Calculated properties

formula  space group  theory  result  lab value
AgP3  I-42d, No. 122  HSE06  calculated direct band gap 1.22 eV  -
CaPbLuTaO6  P2_1, No. 4  r2SCAN  calculated direct band gap 3.97 eV  -
KRh2VO6  Cmc2_1, No. 36  r2SCAN+U  calculated direct band gap 0.98 eV  -
SrLaZrTaO4N2  P2_1, No. 4  HSE06  calculated direct band gap 3.06 eV; calculated electronic band gap E_g with SOC included 3.02 eV; calculated density 7.24 g/cm³; ΔE vs. competing phases 35 meV per atom  -
In2SeS2  I4_1md, No. 109  HSE06  calculated direct band gap 2.70 eV  -
GaTe  P-3m1  HSE06  calculated direct band gap 1.13 eV  GaTe (P63/mmc): smallest direct gap 1.45 eV (film, optical transmission)
Li3MgZrNb3W4O24  P2, No. 3  HSE06  calculated direct band gap 3.63 eV; calculated electronic band gap E_g with SOC included 3.55 eV  -
Al2Rh4O9  P321, No. 150  HSE06  calculated direct band gap 3.14 eV; calculated electronic band gap E_g with SOC included 3.09 eV; calculated density 6.88 g/cm³; ΔE vs. competing phases 60 meV per atom  -
Cs11BaYZr5As12  P1, No. 1  HSE06  calculated direct band gap 1.21 eV; calculated electronic band gap E_g with SOC included 1.20 eV  -
Mg4VS5  I4/m, No. 87  HSE06  calculated direct band gap 3.10 eV  -
KTlIn2Te4  I422, No. 97  HSE06  calculated direct band gap 2.03 eV  -
Pb3Hf2O9F2  C2/c, No. 15  HSE06  calculated direct band gap 1.45 eV  -